Computed values

At the PET-OMAD-S (machine-learned potential) level, a (010)-oriented surface of monoclinic Sb4S3Te3 (space group #12) (film 4.1 angstroms in thickness) shows a specific surface energy of 0.18 J/m².
When PtLiF6 (R-3) is measured, a = 5.027, c = 13.656 Å (299 K, synchrotron powder XRD). According to GGA-PBEsol, rhombohedral PtLiF6 (space group #148) has a lattice constant a of 5.053 Å and a unit-cell parameter c of 13.50 Å.
At the DFT-LDA level, orthorhombic CuSrO2 shows a formation energy per atom of -2.07 eV/atom.
As measured, SnO2 (P42/mnm) has an ionisation energy of 8.6 eV. According to GGA-PBE, the (001) surface of pyrite-type SnO2 (space group Pa-3) (10.2 Å film) has an IP of 7.55 eV.
At the MACE-MPA-0 (machine-learned potential) level, cubic Si5Ge3 (space group #215) shows a mean atomic volume of 21.4 A^3/atom.
Measurements on the (110) surface of InSb (F-43m) find an ionisation energy of 4.77 eV (single crystal, (110) face, photoelectric threshold). At the GGA-PBE level, a (110)-oriented surface of zinc-blende indium antimonide (film 13.7 angstroms in thickness) shows an IP of 4.43 eV.
At the GGA-PBE level, ZrSiC2 (space group R3m) shows a harmonic average of the effective mass of holes over crystal directions of 0.790 m0.
At the r2SCAN meta-GGA level, the (010) surface of GaAlSb2 (space group Cm) (5.6 Å film) shows an average DOS within approximately ±0.2 eV of the Fermi level of 0.308 states/eV per atom.
At the GGA-PBEsol level, a scandium substitutional on aluminum (Sc_Al) (site 2 of 3) in monoclinic Al3GaN4 (space group #6) (with 8.33% scandium) shows a lattice constant a of 5.067 Å, a b lattice parameter of 3.157 Å, a unit-cell parameter c of 5.454 Å, a doped-site bond distance d_avg, averaged over the 4 nearest neighbours of 2.053 Å and a ΔV/V (per-atom volumes) of 2.008 %.
At the PW91 level, fluorite-type cobalt disilicide shows an average DOS within approximately ±0.2 eV of the Fermi level of 0.337 states/eV per atom and a ⟨vF⟩ of 7.631 10⁵ m/s.
According to RPBE, monoclinic Ir4Mo2NbTaSi4 (space group #6) has a net magnetization of 0.07 μB per atom.
At the PBEsol+D3(BJ) level, a (100)-oriented surface of orthorhombic Al2InSb3 (space group #44) (film 4.4 angstroms in thickness) shows an IP of 4.95 eV.
According to DFT-LDA, monoclinic Ga2TeSe (space group #8) has a me* of 0.17 m0.
At the r2SCAN meta-GGA level, a carbon substitutional on nitrogen (C_N) (5-fold site) in hexagonal TiAgSc2N4 (space group #187) (with 25% carbon) shows an average DOS within approximately ±0.4 eV of the Fermi level of 0.326 states/eV per atom.
At the r2SCAN+D4 level, trigonal Hg3MgS4 (space group #156) shows a me* of 0.07 m0.
According to r2SCAN meta-GGA, a neutral zirconium-site vacancy (V_Zr) (site 3 of 3) in monoclinic TiZr2N3 (space group #10) (simulation box of 24 atoms) has an average DOS within approximately ±0.4 eV of the Fermi level of 0.333 states/eV per atom.
At the GGA-PBE level, a neutral magnesium-site vacancy (V_Mg) in rhombohedral MgSiO3 (magnesium metasilicate) (space group #155) (40-atom supercell, elemental reference states) shows a defect formation enthalpy ΔHf of 7.51 eV.
At the BLYP level, Zr3WRu2Si3 (space group Amm2) (remark: doubtful: it includes the strain energy of another functional's geometry) shows a formation energy per atom of -0.67 eV/atom.
At the r2SCAN+D3(BJ) level, a (100)-oriented surface of orthorhombic ZrHfCN (space group #31) (film 9.7 angstroms in thickness) shows an average DOS within approximately ±0.2 eV of the Fermi level of 0.414 states/eV per atom.
According to PW91, the (001) surface of Pb2P2S7 (space group C2) (7.3 Å film) has an electron affinity (EA) of 3.71 eV.
At the GGA-PBEsol level, a chlorine substitutional on oxygen (Cl_O) in a sheet of MgTiO3 (magnesium titanate) (1/18 substitution) shows a total magnetic moment per cell of 1 μB and a highest spin moment of any atom of 0.284 μB.
At the GGA-PBE level, an oxygen substitutional on nitrogen (O_N) (site 3 of 16) in triclinic Si9Ge3N16 (space group #1) (1/16 substitution) (remark: doubtful: it includes the strain energy of another functional's geometry) shows a ΔE_sub of 0.77 eV.
According to GGA-PBEsol, a film, in (110) orientation, of PdNi (~8 Å thick ({100} of the parent cubic lattice), outermost Ni replaced by Au) has a nearest-neighbor distance averaged over all atoms of 2.587 Å, a thickness d from the bottommost to the topmost atom of 6.156 Å and a distance from a substituted site to the nearest host atom in the film of 2.598 Å.
According to PBE+rVV10L, GaTaTe4 (space group P2/m) has an average DOS within approximately ±0.2 eV of the Fermi level of 0.513 states/eV per atom.